orthorhombic CaAg (Cmcm), -0.5% biaxial strain in the (001) plane
functional: r2SCAN meta-GGA
volume: 26.7 Å³/atom
experimental value: unstrained CaAg (Cmcm): volume 27.05 Å³/atom (diffraction)

NiAgCu2In2 (P-6m2)
functional: GGA-PBE
volume: 16.3 Å³/atom

monoclinic magnesium metaphosphate (C2/c)
functional: GGA-PBEsol
volume: 11.3 Å³/atom

CaInNH2 (P-6m2)
functional: rev-vdW-DF2
volume: 20.2 Å³/atom

rhombohedral strontium subnitride (R-3m), +2.4% uniaxial strain along [0001], other dimensions held
functional: LDA (VWN)
density of states within about 0.2 eV of the Fermi level: 0.312 states/eV per atom
mean Fermi velocity: 4.781 10⁵ m/s

CuGaW2O8 (P2), +1.5% biaxial strain in the (010) plane, other dimensions held
functional: GGA-PBE
mean distance to the nearest neighbour: 1.913 Å
shortest distance from Ga to its first shell of neighbours: 2.011 Å
longest distance from Ga to its first shell of neighbours: 2.096 Å

orthorhombic ordered Hf0.5Ti0.5Si2 (Amm2), -3.6% biaxial strain in the (010) plane, other dimensions held
functional: GGA-PBE
density of states within about 0.2 eV of the Fermi level: 0.240 states/eV per atom
mean in-plane stress, positive in tension: -12.80 GPa

bcc iron, +4.5% biaxial strain in the (111) plane
functional: GGA-PBEsol
magnetic moment: 2.25 μB/atom
experimental value: unstrained Fe (Im-3m): saturation moment per atom 2.22 μB (ground state)

monoclinic CuSn2CdO4 (Pm)
functional: MACE-MPA-0 (machine-learned potential)
volume: 17.8 Å³/atom

Ti6FeTeS (P-6)
functional: r2SCAN meta-GGA
density of states within about 0.2 eV of the Fermi level: 0.904 states/eV per atom

indium monoselenide, 2D form, +1.2% uniaxial strain in its plane, at right angles to a shortest lattice vector
functional: GGA-PBE
energy relative to the unstrained cell: 0.536 meV/atom
uniaxial stress, positive in tension: 0.557 N/m

orthorhombic ordered Ge0.5Si0.5O2 (Cmmm)
functional: HSE03
calculated smallest direct gap: 4.823 eV

tetragonal CsScNb2O7 (P4/mmm)
functional: r2SCAN meta-GGA
volume: 15.0 Å³/atom

orthorhombic Be2ZnF6 (C222), +2.4% biaxial strain in the (001) plane, other dimensions held
functional: GGA-PBEsol
electron effective mass: 0.81 m_e

tetragonal CuMnP (P4/nmm), +1.2% uniaxial strain along [100]
functional: MACE-MPA-0 (machine-learned potential)
energy relative to the unstrained cell: 0.256 meV/atom
uniaxial stress, positive in tension: 0.601 GPa

hexagonal BeLa2Sb2Te (P-6m2)
functional: rev-vdW-DF2
volume: 38.2 Å³/atom

monoclinic ordered SnS1.25Se0.75 (Cm), -1.6% uniaxial strain along [100]
functional: GGA-PBEsol
longest distance from Sn to its first shell of neighbours: 2.712 Å
mean transverse strain: 0.397 %

argutite (germania), at 12 GPa
functional: DFT-LDA
lowest optical phonon at the zone centre (negative if imaginary): 124.9 cm⁻¹
mean electronic relative permittivity: 4.090
long-wavelength refractive index (mean over directions): 2.022
birefringence (extraordinary less ordinary index): 0.081
experimental value: GeO2 (P42/mnm) at ambient pressure: electronic permittivity 4.1 (in the basal plane); GeO2 (crystalline, 6-coordinated Ge, P42/mnm) at ambient pressure: refractive index 2.016 (at 589 nm, mean over crystal directions if anisotropic); GeO2 (hexagonal, P3121) at ambient pressure: size of the birefringence 0.04

InTe (P63/mmc)
functional: PBEsol+D3(BJ)
volume: 33.2 Å³/atom
experimental value: InTe (Fm-3m): volume 29.22 Å³/atom (diffraction)

orthorhombic SZO (Imma), +2.4% shear strain between [010] and [001]
functional: PET-OMat-S (machine-learned potential)
energy relative to the unstrained cell: 1.949 meV/atom
shear stress: 1.837 GPa

hexagonal LuPt5 (P6/mmm)
functional: DFT-LDA
density of states within about 0.2 eV of the Fermi level: 0.730 states/eV per atom

orthorhombic Hg3SeTe2 (C222)
functional: GGA-PBE
density of states within about 0.2 eV of the Fermi level: 0.044 states/eV per atom

hexagonal TiSiC2 (P63mc)
functional: PET-OMat-S (machine-learned potential)
remark: without LO-TO splitting
highest zone-center phonon: 766 cm-1

cubic Ru3Al (Fm-3m), on the lattice of Cu3Al
functional: DFT-LDA
density of states within about 0.2 eV of the Fermi level: 0.968 states/eV per atom
mean Fermi velocity: 2.145 10⁵ m/s
shear modulus (Hill average): 67.65 GPa
Young's modulus (Hill average): 194.2 GPa
elastic constant C11: 520.5 GPa
elastic constant C12: 493.1 GPa

cubic tin(IV) sulfide (Fd-3m), +1% uniaxial strain along [110]
functional: r2SCAN meta-GGA
volume: 23.8 Å³/atom

In3GaSe3S, sheet, -1.2% biaxial strain in its plane
functional: vdW-DF2
calculated band gap: 1.66 eV

rhombohedral PtCrSTe (R3m)
functional: vdW-DF-cx
density of states within about 0.2 eV of the Fermi level: 0.476 states/eV per atom
mean Fermi velocity: 3.937 10⁵ m/s
spin polarisation near the Fermi level: 63.88 %
largest spin moment on one atom: 2.812 μB

rhombohedral BaGeCO (R3m)
functional: GGA-PBEsol
formation energy: 0.30 eV/atom

orthorhombic ordered InSb0.25As0.75 (Cmmm)
functional: DFT-LDA
density of states within about 0.2 eV of the Fermi level: 0.593 states/eV per atom

tetragonal SnSi11 (P-4m2)
functional: GW (G₀W₀@PBE)
calculated smallest direct gap: 0.795 eV

cubic Co4HfAl3 (Im-3m)
functional: DFT-LDA
magnetic moment: 0.00 μB/atom

trigonal ordered In0.5Ga0.5Sb (P3m1), +3% uniaxial strain along [1-100]
functional: HSEsol
remark: doubtful: the step to a band edge, which was taken from another method's bands, may not hold here
calculated band gap: 0.00 eV
experimental value: unstrained In0.5Ga0.5Sb (alloy, F-43m): band gap 0.34 eV